When B1 GaAs is calculated with WC, the heat of formation is -0.04 eV atom⁻¹. In the lab, GaAs (F-43m) shows a formation enthalpy of -87.7 kJ/mol (298 K, tin solution calorimetry).
We ran r²SCAN+SOC on Ti6IrBi [Pm-3] (at 6 GPa) and found that its average DOS within approximately ±0.2 eV of the Fermi level is 0.973 states/eV per atom.
We ran mBJ on monoclinic BaAl2ZrO6 [P2_1/c, No. 14] and found that its harmonic mean of the directional hole effective masses is 1.803 m_0.
We ran GGA-PBEsol on rhombohedral RbNa2Cu3P2 [R-3m, No. 166] and found that its C13 is 24.56 GPa, its C33 is 48.17 GPa, its C44 is 31.05 GPa, its Poisson's ratio (Voigt–Reuss–Hill average) is 0.239, its polycrystalline longitudinal elastic wave velocity vl is 4.047 km s⁻¹ and its transverse elastic wave velocity in the polycrystal is 2.371 km s⁻¹.
When orthorhombic Co4Ni [Immm, No. 71] is calculated with PET-OMat-S (machine-learned potential), the V/N is 10.8 Å3/atom.
We ran GLLB-SC on urea (CH4N2O) (remark: doubtful) and found that its me* is 1.08 m_0.
When rhombohedral C6H18Cr2N12 [R-3, No. 148] (at 1 GPa) is calculated with PBEsol+SOC, the net magnetic moment μ is 0.16 μB per atom.
We ran r²SCAN+D3(BJ)+SOC on tetragonal TaNbSe [P4mm, No. 99] (P4mm atomic arrangement with 54% mixed pairs) and found that its average DOS within approximately ±0.4 eV of the Fermi level is 0.532 states/eV per atom.
When cubic RuSn2 [Fm-3m, No. 225] is calculated with HSE12s, the calculated VBM–CBM gap is 0.00 eV.
We ran r2SCAN meta-GGA on inverse Heusler Ti2FeGa [F-43m] (+1.2% uniaxial strain along [111]) and found that its a-axis lattice constant is 6.044 Å, its density is 6.659 g/cc, its mean nearest-neighbor separation is 2.603 Å, its d_min(Fe–first shell) is 2.595 Å, its longest Fe–X distance (X = first-shell neighbor) is 2.685 Å and its average strain perpendicular to the loading direction is -0.446 %.
When HfZrN2 [C2/m] is calculated with DFT-LDA, the V/N is 11.4 Å3/atom.
When ThCr2Si2-type BaCu2S2 (+3.6% shear, axes [001] and [100]) is calculated with GGA-PBEsol, the lowest zone-center optical phonon frequency (negative if imaginary) is 71.41 cm^-1.
When Rh2Al2Sn [P-3m1] is calculated with GGA-PBEsol, the average DOS within approximately ±0.2 eV of the Fermi level is 0.436 states/eV per atom, the Voigt–Reuss–Hill shear modulus is 63.72 GPa, the Young's modulus (Voigt–Reuss–Hill average) is 168.4 GPa, the C11 is 253.6 GPa, the C12 is 108.5 GPa and the C13 is 108.5 GPa.
We ran GGA-PBEsol on monoclinic Au8InSn2 [C2/m, No. 12] (-2.25% (001) biaxial strain) and found that its average DOS within approximately ±0.4 eV of the Fermi level is 0.343 states/eV per atom, its E(ε) − E(0) is 2.730 meV atom⁻¹ and its average in-plane stress (tensile positive) is -0.860 GPa.
When tetragonal BaIn4GeSi2 [P4/mmm, No. 123] is calculated with HSE06 hybrid DFT, the calculated VBM–CBM gap is 0.00 eV.
When tetragonal HfCuSi2 [P4/nmm, No. 129] is calculated with BLYP, the heat of formation is -0.27 eV atom⁻¹.
When hexagonal ZnSe (under uniaxial strain of -1.5% in the [1-100] direction) is calculated with GGA-PBEsol, the V/N is 22.2 Å3/atom. Experiment gives unstrained ZnSe (P63mc) a volume of 22.39 Å³/atom (diffraction).
When orthorhombic ScTaPd6 [Amm2, No. 38] is calculated with PET-OMat-S (machine-learned potential), the transverse elastic wave velocity in the polycrystal is 2.733 km s⁻¹ and the Debye characteristic temperature from elastic data is 361.4 K.
We ran GGA-PBEsol on triclinic CuBiW2O8 [P1, No. 1] (at 5 GPa) and found that its calculated minimum direct energy gap is 1.021 eV. Measurements on CuBiW2O8 (P1) at ambient pressure find a smallest direct gap of 1.91 eV (powder, UV-visible absorption).
When trigonal SnAs4Se7 [P-3m1, No. 164] (keeping the SnSb4Se7 lattice) is calculated with rev-vdW-DF2, the mean nearest-neighbor separation is 2.799 Å and the ⟨dNN⟩ (As site, 6-fold coordination) is 2.823 Å.
When trigonal ZrV2SiC4 [P3m1, No. 156] (keeping the ZrMo2SiC4 lattice) is calculated with MS2, the net magnetic moment μ is 0.24 μB per atom.
When trigonal HgSb2 [P-3m1, No. 164] is calculated with TM, the average DOS within approximately ±0.2 eV of the Fermi level is 0.340 states/eV per atom and the avg. Fermi velocity vF is 9.926 10⁵ m/s.
We ran HSE06 hybrid DFT on orthorhombic InS [Pnnm, No. 58] (under uniaxial strain of +3% in the [100] direction) and found that its V/N is 26.0 Å3/atom. Experiment gives unstrained InS (Pnnm) a volume of 23.29 Å³/atom (diffraction).
When tetragonal CaB2Se4 [I4/m, No. 87] is calculated with PET-OMAD-S (machine-learned potential) (remark: without LO-TO splitting), the highest Γ-point phonon frequency is 698 cm^-1.
When rhombohedral Mg2Fe3In [R-3m, No. 166] is calculated with PET-OMat-S (machine-learned potential), the lowest zone-center optical phonon frequency (negative if imaginary) is 94.92 cm^-1.
When monoclinic Zn2GaAl3O8 [Cm, No. 8] is calculated with GGA-PBEsol (remark: doubtful), the harmonic mean of the directional hole effective masses is 1.797 m_0.
We ran TPSS on trigonal ScTiGeN [P-3m1, No. 164] (remark: doubtful: it includes the strain energy of another functional's geometry) and found that its heat of formation is -1.32 eV atom⁻¹.
We ran GGA-PBEsol on delafossite CuMnO2 [R-3m, No. 166] and found that its heat of formation is -1.21 eV atom⁻¹.
When cubic ZrB12 [Fm-3m, No. 225] is calculated with HSE06 hybrid DFT, the average DOS within approximately ±0.4 eV of the Fermi level is 0.086 states/eV per atom.
When rhombohedral Nb2CS2 [R-3m, No. 166] (under uniaxial strain of -1.6% in the [11-20] direction) is calculated with mBEEF, the average DOS within approximately ±0.2 eV of the Fermi level is 0.301 states/eV per atom.
When cubic AgGa [Pm-3m, No. 221] is calculated with r²SCAN+SOC, the average DOS within approximately ±0.2 eV of the Fermi level is 0.354 states/eV per atom.
We ran HSE06 hybrid DFT on tetragonal Ti4CoCu3 [I4mm, No. 107] (-0.8% (001) biaxial strain) and found that its calculated VBM–CBM gap is 0.00 eV.